Relaxed structures from a DFT study of P on O's site in NbO2 (I41/a)

They can include metastable forms and reference structures, such as a clean host or a free molecule. Learned potentials proposed many of the starting structures, and made any amorphous part.

A periodic cell (Nb64O127P, charge +1), relaxed in r2SCAN with forces of up to 0.23 eV/Å left:
192
Lattice="6.8629 6.8629 8.9857 -6.8629 6.8629 8.9857 0 -13.7257 5.9905" pbc="T T T"
O -0.376 -5.18 2.974
O 0.377 -1.817 2.98
Nb 1.653 1.71 2.983
O -0.365 2.01 3.151
O -1.622 -0.163 4.44
O -1.72 -3.274 4.46
O 1.693 0.328 4.502
O 1.729 3.088 4.607
Nb 1.717 -1.644 4.662
Nb -1.731 1.872 4.734
O -0.363 -11.719 5.808
Nb 1.845 -5.149 5.838
Nb -1.848 -1.715 5.825
O 0.155 -8.57 5.921
O 3.777 1.664 5.928
O -0.176 -5.133 6.027
O 0.181 -1.759 6.039
O -3.253 1.65 6.021
O -0.17 1.71 5.982
Nb 1.873 1.68 6.207
Nb 1.739 -8.515 7.289
Nb -1.727 -5.031 7.321
Nb 1.737 -1.88 7.322
O 5.088 3.576 7.343
Nb 1.736 5.269 7.324
Nb -1.705 1.558 7.375
O -1.707 -10.139 7.48
O 1.717 -6.546 7.461
O 1.741 -3.825 7.508
O -1.728 -3.091 7.488
O -1.689 -0.373 7.5
O 1.697 3.248 7.536
O -1.704 3.609 7.526
O -1.712 -7.063 7.575
O 1.694 0.137 7.564
O 1.739 -10.468 7.706
Nb -5.176 5.347 7.696
Nb -1.556 -8.624 8.837
Nb -5.02 1.63 8.778
Nb 1.569 1.694 8.85
Nb 5.039 5.069 8.829
O 3.622 -5.181 8.934
O -3.587 -1.725 8.934
Nb -1.547 5.14 8.851
O 0.372 -8.572 9.015
O -3.084 -5.168 8.983
O -0.376 -5.181 8.975
O 0.377 -1.754 8.953
O 3.091 -1.737 8.974
O -3.084 1.667 9.007
O -0.372 1.707 9.031
O 3.591 1.67 9.04
O -3.613 5.077 9.03
O 3.097 5.067 8.97
O 0.384 5.168 9.005
Nb 1.548 -5.189 9.099
Nb -1.55 -1.738 9.14
Nb -5.134 -1.618 10.307
Nb 5.141 1.844 10.305
Nb -5.104 4.785 10.347
P -5.819 7.119 10.27
O 1.754 -6.683 10.44
O 1.746 -3.636 10.385
O -1.697 -3.298 10.402
O -1.726 6.526 10.444
O 1.832 7.025 10.398
O -1.793 -9.915 10.533
O -1.727 -7.222 10.466
O 5.164 -3.284 10.536
O -1.686 -0.203 10.459
O 5.132 -0.191 10.51
O -5.14 0.3 10.503
O 1.69 0.314 10.479
O -5.185 2.889 10.453
O 1.739 3.06 10.462
O -1.739 3.788 10.475
O 5.131 6.459 10.45
Nb 1.727 -8.717 10.636
Nb 1.712 -1.607 10.646
Nb -1.736 1.847 10.641
O 5.088 3.759 10.551
Nb 1.744 4.985 10.636
Nb -1.74 -5.301 10.653
Nb -5.326 -5.198 11.724
Nb 1.759 -5.151 11.779
Nb -1.832 -1.755 11.806
Nb 5.316 -1.718 11.807
Nb 1.973 8.541 11.799
O 0.172 -8.516 11.938
O 3.271 -8.513 11.943
O 3.766 -5.195 11.911
O -0.171 1.739 11.903
O -3.791 5.196 11.921
O 0.171 5.178 11.892
O 3.916 8.513 11.91
O -3.794 -8.538 12.03
O -3.297 -5.155 12.009
O -3.757 -1.754 11.984
O 3.26 -1.724 11.99
O -3.263 1.681 11.952
O 3.774 1.691 11.959
O 3.263 5.161 11.96
O -3.228 8.578 11.987
O -0.089 8.593 11.986
O -0.18 -5.153 12.069
O 0.185 -1.855 12.052
Nb -5.317 1.646 12.142
Nb 1.851 1.702 12.141
Nb 5.294 5.125 12.147
Nb -1.838 5.162 12.138
Nb -1.858 -8.549 12.167
O -5.247 -3.769 13.233
Nb -1.755 -5.021 13.321
Nb 1.752 -1.886 13.324
Nb -1.704 1.562 13.3
Nb 1.708 5.276 13.308
Nb -1.665 8.73 13.302
O -5.17 -6.462 13.443
Nb 4.978 -4.982 13.448
O -1.647 -0.364 13.45
O 5.138 -0.358 13.44
O -5.1 3.232 13.377
O 5.251 -7.067 13.537
O 1.821 -6.509 13.485
O 1.905 -3.847 13.493
O -1.735 -3.1 13.522
O 5.068 -3.057 13.451
O 1.699 0.143 13.482
O -5.139 0.163 13.483
O 1.711 3.256 13.515
O -1.714 3.603 13.495
O -1.701 6.701 13.509
O 1.751 7.214 13.466
O 1.836 9.879 13.473
O -1.748 -7.02 13.604
Nb -5.126 -1.852 13.644
Nb 5.129 1.553 13.638
Nb 1.566 1.688 14.789
Nb -1.554 5.157 14.801
O 0.401 -1.777 14.947
O -3.545 -1.663 14.91
O 3.911 -5.215 15.033
O -3.146 -5.091 15.005
O -0.276 -5.15 14.973
Nb -4.999 -4.758 14.97
O 3.09 -1.685 14.962
O -3.076 1.683 14.954
O -0.371 1.707 14.976
O 3.594 1.683 15.02
O -3.594 5.144 15.001
O 0.373 5.129 14.981
O 3.095 5.15 14.966
O -0.363 8.567 14.951
Nb 1.625 -5.168 15.099
Nb -1.548 -1.711 15.126
Nb 1.561 8.579 15.115
Nb 5.02 -1.713 15.153
O 1.846 -3.639 16.398
O -1.695 -3.271 16.382
O 1.7 0.308 16.428
O 1.746 3.053 16.41
O -1.738 3.801 16.429
O 1.704 7.002 16.355
Nb 5.548 -5.362 16.477
O -1.656 -0.185 16.454
O -1.721 6.508 16.451
O 1.77 10.09 16.455
Nb -1.655 -5.273 16.65
Nb 1.725 -1.618 16.643
Nb -1.735 1.871 16.579
Nb 1.733 4.982 16.626
Nb -1.741 8.448 16.625
Nb -1.833 -1.735 17.8
O -0.171 1.745 17.83
O 0.175 5.113 17.9
O 0.193 -1.831 18.037
O -3.749 -1.713 17.998
O 3.263 -1.724 18.012
O -0.179 8.523 17.987
O 0.152 11.624 17.978
Nb 1.848 1.682 18.069
Nb -1.845 5.135 18.12
Nb -1.68 1.575 19.237
Nb 1.743 -1.907 19.328
O 1.695 0.12 19.427
O -1.723 -3.066 19.506
O -1.668 -0.351 19.469
O 1.682 3.227 19.457
O 0.392 -1.743 20.971
O -0.407 1.672 20.99
O 0.368 5.175 20.978
Nb -1.553 -1.704 21.116

A periodic cell (Nb64O127P, atomic moments summing to 0.9 μB), relaxed in r2SCAN with forces of up to 0.10 eV/Å left:
192
Lattice="6.8629 6.8629 8.9857 -6.8629 6.8629 8.9857 0 -13.7257 5.9905" pbc="T T T"
Nb 1.613 1.735 2.903
O -0.382 -5.16 2.99
O 0.374 -1.828 3.021
O -0.363 1.994 3.219
O -1.753 -3.268 4.486
O -1.644 -0.156 4.472
O 1.691 0.341 4.464
O 1.771 3.093 4.577
Nb 1.729 -1.599 4.672
Nb -1.75 1.884 4.76
O -0.34 -11.682 5.764
Nb 1.846 -5.138 5.827
O 0.16 -8.541 5.913
Nb -1.858 -1.71 5.855
O 3.764 1.65 5.914
O -0.176 -5.146 6.021
O 0.182 -1.757 6.019
O -0.18 1.712 5.983
O -3.265 1.639 6.055
Nb 1.861 1.675 6.177
Nb 1.735 -8.474 7.286
Nb -1.721 -5.025 7.325
Nb 1.729 -1.866 7.324
O 5.04 3.586 7.32
Nb 1.717 5.283 7.322
Nb -1.705 1.565 7.394
O -1.649 -10.131 7.463
O 1.72 -6.521 7.478
O 1.732 -3.812 7.497
O -1.72 -3.085 7.504
O -1.672 -0.368 7.511
O -5.042 3.239 7.452
O 1.661 3.253 7.487
O -1.697 3.616 7.521
O -1.697 -7.056 7.577
O 1.683 0.145 7.567
O 1.755 -10.429 7.661
Nb -5.14 5.348 7.702
Nb -1.557 -8.617 8.838
Nb -5.023 1.663 8.776
Nb 1.574 1.714 8.825
Nb -1.547 5.149 8.848
O 3.619 -5.157 8.936
O -3.583 -1.702 8.921
O 3.088 5.039 8.906
Nb 5.05 5.059 8.907
O 0.376 -8.564 9.011
O -3.078 -5.162 8.979
O -0.37 -5.16 8.978
O 0.368 -1.75 8.95
O 3.079 -1.722 8.99
O -3.084 1.681 9.016
O -0.366 1.725 9.039
O 0.388 5.17 9.01
Nb 1.557 -5.166 9.111
O 3.574 1.679 9.064
O -3.601 5.064 9.06
Nb -1.557 -1.727 9.161
P -5.916 7.088 10.223
Nb -5.124 -1.585 10.303
Nb 5.145 1.84 10.297
O 1.748 -6.671 10.444
O 1.736 -3.612 10.398
O -1.713 -3.286 10.422
O -5.275 2.927 10.42
Nb -5.102 4.836 10.379
O -1.714 6.529 10.45
O 1.836 7.029 10.386
O -1.81 -9.909 10.53
O -1.728 -7.211 10.457
O 5.164 -3.268 10.527
O -1.683 -0.183 10.47
O 5.137 -0.179 10.521
O -5.125 0.334 10.507
O 1.658 0.337 10.478
O 1.736 3.075 10.458
O -1.716 3.799 10.48
O 5.117 6.409 10.478
Nb 1.736 -8.72 10.624
Nb 1.688 -1.582 10.648
Nb -1.729 1.862 10.648
O 5.118 3.767 10.584
Nb 1.756 4.999 10.633
Nb -1.725 -5.295 10.658
Nb -5.325 -5.169 11.732
Nb 1.804 -5.137 11.783
Nb -1.831 -1.739 11.817
Nb 5.314 -1.716 11.815
Nb 1.966 8.547 11.798
O 0.169 -8.516 11.894
O 3.792 -5.183 11.93
O -3.268 1.741 11.949
O -0.172 1.764 11.924
O -3.772 5.192 11.924
O 0.18 5.177 11.877
O 3.902 8.508 11.931
O -3.777 -8.516 12.01
O 3.262 -8.474 11.963
O -3.283 -5.137 12.007
O -3.755 -1.722 11.986
O 3.247 -1.682 11.966
O 3.774 1.704 11.952
O 3.26 5.146 11.981
O -3.238 8.561 11.98
O -0.098 8.594 11.994
O -0.161 -5.124 12.059
O 0.18 -1.838 12.076
Nb -5.318 1.69 12.132
Nb 1.853 1.715 12.136
Nb -1.82 5.168 12.147
Nb -1.836 -8.537 12.174
Nb 5.298 5.139 12.178
Nb -1.739 -5.009 13.318
O -5.229 -3.737 13.251
Nb 1.756 -1.87 13.324
Nb -1.711 1.581 13.304
Nb 1.701 5.286 13.305
Nb -1.688 8.746 13.293
O -5.137 -6.453 13.414
O 5.025 -3.037 13.43
O 5.123 -0.353 13.443
O -5.135 0.185 13.447
O -5.088 3.254 13.404
O 1.794 -6.493 13.482
Nb 5.016 -4.983 13.522
O 1.914 -3.826 13.504
O -1.74 -3.086 13.528
O -1.658 -0.345 13.467
O 1.697 0.158 13.486
O 1.707 3.267 13.514
O -1.708 3.615 13.516
O -1.68 6.716 13.507
O 1.743 7.223 13.473
O 1.832 9.896 13.465
O 5.232 -7.078 13.559
O -1.73 -7.004 13.604
Nb -5.127 -1.826 13.634
Nb 5.123 1.563 13.639
Nb 1.569 1.706 14.79
Nb -1.557 5.178 14.808
O -3.557 -1.656 14.909
O -3.132 -5.111 15.004
O -0.274 -5.128 14.978
Nb -5.004 -4.832 14.973
O 0.4 -1.766 14.951
O 3.085 -1.669 14.98
O -3.078 1.687 14.967
O -0.367 1.717 14.98
O 3.591 1.681 15.036
O -3.588 5.143 15.016
O 0.371 5.139 14.985
O 3.082 5.167 14.963
O -0.377 8.599 14.962
Nb 1.629 -5.154 15.103
O 3.89 -5.21 15.063
Nb -1.548 -1.702 15.133
Nb 1.544 8.594 15.108
Nb 5.017 -1.705 15.154
O 1.837 -3.626 16.413
O -1.704 -3.26 16.394
O 1.689 0.323 16.441
O 1.742 3.075 16.413
O -1.727 3.817 16.442
O 1.689 7.023 16.356
Nb 5.554 -5.346 16.52
O -1.654 -0.17 16.454
O -1.736 6.524 16.456
Nb -1.664 -5.27 16.648
Nb -1.729 1.885 16.589
Nb 1.725 5.008 16.63
Nb -1.767 8.483 16.624
Nb 1.716 -1.597 16.654
Nb -1.83 -1.72 17.804
O -0.165 1.762 17.848
O 0.16 11.606 17.828
O 0.174 5.135 17.924
O -3.747 -1.683 17.992
O 3.259 -1.72 18.009
O -0.189 8.505 17.955
O 0.19 -1.823 18.054
Nb 1.856 1.716 18.077
Nb -1.857 5.157 18.117
Nb -1.683 1.583 19.243
Nb 1.746 -1.884 19.345
O 1.694 0.149 19.419
O -1.736 -3.048 19.513
O -1.665 -0.344 19.478
O 1.71 3.258 19.465
O 0.39 -1.725 20.991
O -0.404 1.688 20.976
O 0.368 5.195 20.96
Nb -1.56 -1.696 21.137

A periodic cell (Nb32O63P, atomic moments summing to 1 μB), relaxed in r2SCAN with forces of up to 0.30 eV/Å left:
96
Lattice="-6.8629 -6.8629 -2.9952 -6.8629 6.8629 -2.9952 0 0 -11.981" pbc="T T T"
P -12.056 0.17 -16.517
O -7.03 -4.966 -15.004
O -10.652 -1.867 -15.039
O -7.029 1.687 -14.904
O -10.095 1.812 -14.918
O -6.688 4.917 -14.892
Nb -8.724 -1.705 -14.831
Nb -5.113 -1.796 -13.655
Nb -5.077 4.663 -13.74
Nb -8.575 1.868 -13.617
O -8.595 -0.167 -13.459
O -5.127 0.224 -13.477
O -8.551 -3.24 -13.436
O -11.995 0.193 -13.401
O -5.162 2.778 -13.368
O -8.643 3.798 -13.426
O -5.133 -3.674 -13.122
Nb -8.441 -1.698 -12.163
Nb -1.777 -1.719 -12.15
O -10.407 -1.734 -11.955
O -3.246 1.643 -11.966
O -9.93 1.663 -11.999
O -6.479 4.975 -12.015
O -7.268 -5.019 -11.93
O -3.743 -1.662 -11.925
O -6.47 -1.624 -11.92
Nb -5.312 1.404 -11.865
O -7.225 1.652 -11.917
Nb -5.326 -5.237 -11.84
Nb -11.859 1.654 -11.788
Nb -8.38 5.137 -11.842
O -5.147 3.035 -10.698
Nb -1.692 1.59 -10.642
O -8.561 -3.054 -10.513
O -8.565 -0.363 -10.452
O -1.635 -0.353 -10.465
O -8.67 3.609 -10.516
Nb -5.105 -1.803 -10.403
O -11.969 0.097 -10.449
Nb -8.602 -5.009 -10.307
O -5.1 -3.692 -10.263
O -5.123 0.282 -10.259
Nb -8.641 1.58 -10.294
Nb -5.117 5.012 -10.338
O -7.021 -5.178 -9.077
O -7.05 1.789 -9.033
O -3.102 1.789 -9.028
O -6.694 5.1 -8.961
O -10.623 -1.765 -8.931
Nb -8.689 -1.759 -8.858
O -6.595 -1.703 -8.936
O -3.652 -1.654 -8.943
O -10.127 1.679 -8.872
Nb -5.016 1.947 -8.938
Nb -5.115 4.981 -7.701
O -1.717 -0.153 -7.593
Nb -8.577 1.88 -7.603
O -5.133 -3.618 -7.482
Nb -5.105 -1.545 -7.545
O -8.553 -0.193 -7.517
O -5.154 0.405 -7.495
O -8.549 3.814 -7.51
O -8.465 -3.267 -7.392
Nb -12.052 -1.504 -7.385
O -12.03 0.4 -7.434
O -5.132 3.05 -7.272
Nb -5.296 -5.192 -6.183
Nb -1.803 -1.675 -6.163
O -10.468 -1.869 -6.095
Nb -8.432 -1.688 -6.14
O -6.481 -1.685 -5.987
O -3.772 -1.679 -5.977
O -7.24 1.661 -5.996
O -3.274 1.69 -5.978
O -9.937 1.824 -6.02
O -6.466 5.129 -6.049
O -7.212 -5.185 -5.949
Nb -8.412 5.17 -5.826
Nb -5.31 1.688 -5.72
O -5.148 -3.789 -4.679
Nb -1.683 1.603 -4.658
O -8.562 3.601 -4.562
O -8.601 -3.049 -4.546
O -8.68 -0.338 -4.535
O -1.664 -0.334 -4.479
O -5.158 0.122 -4.471
O -5.195 3.225 -4.442
Nb -8.578 -4.991 -4.315
Nb -5.128 -1.887 -4.282
Nb -8.577 1.606 -4.282
Nb -4.975 1.633 -3.118
O -6.718 -1.733 -3.022
O -3.539 -1.693 -3.045
O -3.057 1.695 -2.988
Nb -4.993 -4.747 -2.876
O -1.644 -0.154 -1.51

A periodic cell (Nb32O63P, charge +1), relaxed in HSE06 with forces of up to 0.12 eV/Å left:
96
Lattice="-6.8629 -6.8629 -2.9952 -6.8629 6.8629 -2.9952 0 0 -11.981" pbc="T T T"
P -12.601 0.21 -16.545
O -7.245 -4.935 -15.114
O -10.658 -1.691 -15.05
O -10.105 1.734 -14.926
O -7.035 1.671 -14.908
Nb -8.735 -1.703 -14.79
Nb -5.147 -1.582 -13.682
Nb -5.106 4.751 -13.683
Nb -8.583 1.834 -13.616
Nb -8.202 -5.371 -13.472
O -8.553 -3.239 -13.49
O -12.018 0.345 -13.455
O -5.069 2.862 -13.453
O -5.185 -3.527 -13.355
O -8.587 -0.195 -13.405
O -5.077 0.322 -13.419
O -8.598 3.719 -13.415
Nb -12.016 -1.564 -13.324
Nb -1.85 -1.775 -12.161
Nb -5.216 -5.015 -12.058
Nb -8.435 -1.743 -12.144
O -3.746 -1.757 -11.969
O -10.486 -1.719 -11.957
O -9.962 1.69 -11.975
O -6.511 4.978 -11.957
O -7.25 -4.88 -11.851
O -6.526 -1.671 -11.945
O -7.166 1.69 -11.922
O -2.915 1.66 -11.941
Nb -11.859 1.715 -11.781
Nb -5.303 1.664 -11.786
Nb -8.429 5.112 -11.794
O -1.692 -0.374 -10.503
O -8.606 -0.344 -10.478
O -5.034 0.2 -10.475
O -5.015 3.219 -10.536
O -8.602 3.601 -10.496
O -5.134 -3.731 -10.356
O -8.64 -3.064 -10.447
O -12.045 0.174 -10.444
Nb -8.607 -4.983 -10.271
Nb -5.147 -1.825 -10.31
Nb -8.588 1.555 -10.285
Nb -4.913 1.736 -9.148
O -2.975 1.674 -9.062
O -7.059 -5.128 -9.026
O -6.681 -1.67 -9.003
O -3.609 -1.707 -9.005
O -7.024 1.719 -8.995
O -6.667 5.102 -8.964
O -10.662 -1.697 -8.941
O -10.115 1.743 -8.939
Nb -8.751 -1.704 -8.809
Nb -5.142 -1.545 -7.67
Nb -8.552 1.864 -7.672
Nb -5.143 5.022 -7.669
O -5.157 -3.596 -7.479
O -8.581 -3.241 -7.451
O -1.642 -0.181 -7.531
O -12.018 0.404 -7.524
O -5.112 0.372 -7.492
O -5.108 3.085 -7.494
O -8.571 3.778 -7.485
O -8.619 -0.163 -7.441
Nb -12.049 -1.498 -7.299
Nb -5.285 -5.127 -6.181
Nb -8.426 -1.693 -6.167
Nb -1.86 -1.71 -6.164
O -7.239 -5.139 -5.952
O -10.502 -1.782 -5.983
O -6.534 -1.678 -6.01
O -3.752 -1.699 -5.99
O -7.213 1.715 -5.996
O -3.239 1.71 -5.973
O -9.981 1.755 -5.985
O -6.503 5.127 -5.984
Nb -5.311 1.748 -5.851
Nb -8.428 5.14 -5.829
Nb -1.69 1.57 -4.664
O -5.228 -3.695 -4.64
O -5.145 0.192 -4.616
O -8.606 3.581 -4.593
Nb -8.711 -4.969 -4.492
O -8.642 -3.068 -4.512
O -8.62 -0.304 -4.534
O -1.69 -0.334 -4.485
O -5.109 3.215 -4.495
Nb -5.153 -1.802 -4.333
Nb -8.573 1.582 -4.305
Nb -5.09 1.648 -3.202
O -6.709 -1.653 -3.051
O -3.603 -1.679 -3.049
O -3.096 1.672 -2.998
O -6.696 4.825 -2.987
Nb -4.963 -4.924 -2.94
O -1.631 -0.224 -1.469

A periodic cell (Nb32O63P, net moment 1 μB), relaxed in HSE06 with forces of up to 0.14 eV/Å left:
96
Lattice="-6.8629 -6.8629 -2.9952 -6.8629 6.8629 -2.9952 0 0 -11.981" pbc="T T T"
P -12.726 0.194 -16.615
O -10.655 -1.688 -15.061
O -7.058 1.648 -14.97
O -10.139 1.701 -14.948
Nb -8.724 -1.703 -14.813
Nb -5.151 -1.581 -13.7
Nb -8.594 1.818 -13.661
Nb -5.097 4.79 -13.67
O -8.484 -3.241 -13.53
O -12.026 0.335 -13.489
O -5.164 2.884 -13.503
Nb -8.199 -5.354 -13.443
O -5.188 -3.534 -13.404
O -8.578 -0.197 -13.419
O -5.08 0.328 -13.45
O -8.607 3.706 -13.43
Nb -12.021 -1.574 -13.326
Nb -8.443 -1.747 -12.166
Nb -5.269 -5.041 -12.117
Nb -1.854 -1.778 -12.142
O -3.773 -1.776 -12.009
O -10.488 -1.726 -11.965
O -6.53 -1.675 -11.972
O -9.966 1.68 -11.996
O -2.954 1.674 -11.955
O -7.161 1.687 -11.948
O -6.511 4.972 -11.94
O -7.248 -4.925 -11.781
Nb -11.863 1.705 -11.827
Nb -5.294 1.67 -11.814
Nb -8.433 5.113 -11.833
O -5.014 3.223 -10.551
O -8.653 -3.074 -10.475
O -1.689 -0.477 -10.521
O -8.602 -0.346 -10.502
O -12.055 0.174 -10.467
O -5.057 0.195 -10.497
O -8.616 3.596 -10.523
O -5.146 -3.747 -10.396
Nb -8.618 -4.991 -10.258
Nb -5.154 -1.842 -10.335
Nb -8.586 1.556 -10.31
Nb -4.921 1.728 -9.168
O -3.002 1.671 -9.055
O -7.075 -5.144 -9.009
O -10.667 -1.699 -8.966
O -6.697 -1.689 -9.037
O -3.631 -1.727 -9.008
O -10.126 1.734 -8.983
O -7.036 1.727 -9.009
O -6.674 5.106 -8.984
Nb -8.76 -1.708 -8.827
Nb -5.162 -1.55 -7.699
Nb -8.578 1.859 -7.694
Nb -5.149 5.017 -7.676
O -1.666 -0.188 -7.552
O -12.028 0.395 -7.574
O -5.172 -3.609 -7.517
O -8.592 -3.241 -7.48
O -8.626 -0.169 -7.465
O -5.143 0.367 -7.522
O -5.125 3.086 -7.501
O -8.591 3.773 -7.506
Nb -12.065 -1.502 -7.299
Nb -5.308 -5.131 -6.213
Nb -8.437 -1.701 -6.184
Nb -1.871 -1.72 -6.19
O -7.255 -5.142 -5.999
O -10.516 -1.79 -6.013
O -6.542 -1.69 -6.034
O -3.765 -1.696 -6.031
O -10.015 1.729 -6.023
O -7.237 1.712 -6.02
O -3.274 1.687 -5.981
O -6.521 5.124 -5.997
Nb -5.331 1.745 -5.865
Nb -8.439 5.13 -5.833
O -5.21 -3.692 -4.673
Nb -1.726 1.553 -4.662
O -8.678 -3.056 -4.553
O -8.636 -0.318 -4.556
O -5.165 0.19 -4.632
O -8.644 3.567 -4.623
O -1.705 -0.349 -4.506
O -5.112 3.215 -4.521
Nb -8.678 -4.973 -4.446
Nb -5.157 -1.801 -4.358
Nb -8.61 1.585 -4.33
O -7.217 -4.923 -3.243
Nb -5.068 1.659 -3.218
O -6.712 -1.652 -3.088
O -3.615 -1.68 -3.067
Nb -5.01 -4.943 -2.969
O -3.101 1.683 -3.006
O -6.7 4.782 -3.05
O -1.673 -0.234 -1.484

A periodic cell (Nb32O63P, charge -1), relaxed in HSE06:
96
Lattice="-6.8629 -6.8629 -2.9952 -6.8629 6.8629 -2.9952 0 0 -11.981" pbc="T T T"
P -12.044 0.205 -16.54
O -7.048 -4.984 -15.011
O -10.639 -1.846 -15.03
O -7.047 1.701 -14.951
O -10.083 1.814 -14.923
Nb -8.739 -1.704 -14.81
Nb -5.133 4.697 -13.762
Nb -5.143 -1.803 -13.688
Nb -8.576 1.871 -13.649
O -8.587 -0.17 -13.465
O -5.146 0.25 -13.505
O -8.586 3.781 -13.46
O -8.556 -3.225 -13.447
O -12.023 0.254 -13.414
O -5.141 2.812 -13.437
O -5.155 -3.664 -13.156
Nb -8.445 -1.693 -12.156
Nb -1.848 -1.709 -12.164
O -10.416 -1.712 -11.964
O -3.754 -1.662 -11.951
Nb -5.323 1.421 -11.952
O -9.947 1.705 -11.996
O -7.199 1.658 -11.952
O -3.223 1.662 -11.989
O -6.505 5.01 -12.027
Nb -5.344 -5.213 -11.879
O -7.278 -5.043 -11.927
O -6.505 -1.63 -11.938
Nb -11.849 1.694 -11.798
Nb -8.395 5.155 -11.838
Nb -1.694 1.603 -10.669
O -5.156 3.033 -10.729
O -8.624 3.623 -10.55
O -8.591 -3.063 -10.466
O -8.587 -0.309 -10.471
O -1.642 -0.317 -10.497
O -12.02 0.141 -10.511
O -5.121 0.368 -10.388
Nb -8.593 -4.98 -10.303
O -5.132 -3.675 -10.311
Nb -5.143 -1.803 -10.301
Nb -8.606 1.592 -10.297
Nb -5.138 5.019 -10.316
O -7.049 -5.139 -9.045
O -10.632 -1.718 -8.991
O -6.679 -1.641 -9.008
O -3.612 -1.645 -9.004
O -7.05 1.794 -9.006
O -3.129 1.804 -9.02
Nb -5.006 2.042 -8.981
O -6.723 5.093 -8.989
O -10.121 1.725 -8.943
Nb -8.722 -1.699 -8.806
Nb -8.586 1.89 -7.654
Nb -5.143 4.994 -7.737
Nb -5.133 -1.516 -7.645
O -1.709 -0.161 -7.561
O -5.164 -3.619 -7.509
O -8.532 -3.24 -7.468
O -12.007 0.38 -7.506
O -5.15 0.407 -7.539
O -8.575 3.794 -7.501
Nb -12.016 -1.5 -7.364
O -8.615 -0.16 -7.446
O -5.133 3.059 -7.303
Nb -5.307 -5.168 -6.217
Nb -8.427 -1.7 -6.16
Nb -1.844 -1.696 -6.197
O -7.208 -5.16 -5.99
O -10.477 -1.888 -6.031
O -6.522 -1.687 -5.99
O -3.771 -1.699 -6.001
O -7.227 1.704 -5.998
O -3.255 1.695 -5.992
O -9.973 1.877 -6.026
O -6.501 5.132 -6.012
Nb -5.324 1.691 -5.764
Nb -8.427 5.165 -5.832
O -5.173 -3.768 -4.698
Nb -1.704 1.582 -4.676
O -8.591 -3.081 -4.526
O -8.659 -0.312 -4.524
O -1.684 -0.322 -4.51
O -5.157 0.141 -4.503
O -5.158 3.2 -4.482
O -8.577 3.625 -4.543
Nb -8.571 -4.983 -4.329
Nb -5.146 -1.871 -4.296
Nb -8.592 1.603 -4.292
Nb -4.974 1.641 -3.179
O -6.724 -1.728 -3.034
O -3.562 -1.681 -3.036
O -3.077 1.688 -3.003
O -6.686 4.959 -3.005
Nb -4.989 -4.701 -2.917
O -1.641 -0.176 -1.508

A periodic cell (Nb32O63P, charge +1), relaxed in DD-RSH-CAM with forces of up to 0.12 eV/Å left:
96
Lattice="-6.8629 -6.8629 -2.9952 -6.8629 6.8629 -2.9952 0 0 -11.981" pbc="T T T"
P -12.539 0.228 -16.558
O -7.243 -4.935 -15.107
O -10.649 -1.713 -15.054
O -7.046 1.672 -14.907
O -10.106 1.753 -14.935
Nb -8.729 -1.693 -14.79
Nb -5.143 -1.6 -13.684
Nb -5.105 4.742 -13.693
Nb -8.594 1.836 -13.621
Nb -8.212 -5.364 -13.486
O -8.55 -3.223 -13.487
O -12.014 0.34 -13.46
O -8.593 -0.192 -13.398
O -5.089 0.307 -13.43
O -5.08 2.856 -13.45
O -8.588 3.715 -13.409
O -5.181 -3.532 -13.308
Nb -12.011 -1.574 -13.327
Nb -1.843 -1.775 -12.16
Nb -8.437 -1.735 -12.142
Nb -5.229 -5.018 -12.03
O -3.732 -1.756 -11.962
O -10.494 -1.722 -11.95
O -9.971 1.695 -11.975
O -6.512 5.003 -11.967
O -7.268 -4.898 -11.858
O -6.537 -1.675 -11.943
O -7.173 1.683 -11.918
O -2.888 1.664 -11.947
Nb -11.866 1.71 -11.786
Nb -5.324 1.656 -11.798
Nb -8.425 5.113 -11.793
O -1.674 -0.362 -10.499
O -8.604 -0.338 -10.469
O -5.046 0.2 -10.483
O -5.038 3.209 -10.537
O -8.593 3.604 -10.5
O -5.146 -3.727 -10.351
O -8.634 -3.067 -10.445
O -12.043 0.173 -10.449
Nb -8.612 -4.981 -10.274
Nb -5.143 -1.818 -10.307
Nb -8.597 1.56 -10.284
Nb -4.92 1.731 -9.148
O -2.994 1.682 -9.061
O -7.07 -5.13 -9.034
O -6.67 -1.673 -8.992
O -3.612 -1.709 -9.005
O -7.037 1.714 -8.995
O -6.657 5.109 -8.968
O -10.655 -1.705 -8.947
O -10.112 1.741 -8.93
Nb -8.75 -1.701 -8.808
Nb -5.139 -1.553 -7.665
Nb -8.55 1.866 -7.669
Nb -5.147 5.012 -7.667
O -5.159 -3.609 -7.472
O -1.656 -0.187 -7.528
O -12.018 0.39 -7.516
O -5.112 0.361 -7.491
O -5.117 3.082 -7.498
O -8.562 3.776 -7.489
O -8.575 -3.233 -7.45
O -8.626 -0.164 -7.44
Nb -12.046 -1.502 -7.309
Nb -5.276 -5.139 -6.18
Nb -8.427 -1.687 -6.167
Nb -1.857 -1.711 -6.164
O -7.233 -5.145 -5.95
O -10.506 -1.801 -5.983
O -6.541 -1.678 -6.008
O -3.743 -1.709 -5.986
O -7.208 1.711 -6
O -3.235 1.714 -5.977
O -9.989 1.794 -5.986
O -6.504 5.13 -5.987
Nb -5.309 1.735 -5.849
Nb -8.433 5.144 -5.831
O -5.231 -3.705 -4.653
Nb -1.692 1.575 -4.656
O -5.139 0.188 -4.605
O -8.59 3.591 -4.598
Nb -8.697 -4.963 -4.507
O -8.632 -3.073 -4.517
O -8.628 -0.291 -4.54
O -1.688 -0.324 -4.492
O -5.113 3.199 -4.497
Nb -5.151 -1.809 -4.327
Nb -8.573 1.593 -4.306
Nb -5.099 1.641 -3.198
O -6.71 -1.659 -3.055
O -3.593 -1.676 -3.053
O -3.102 1.681 -2.988
O -6.688 4.836 -2.987
Nb -4.96 -4.861 -2.942
O -1.629 -0.233 -1.471
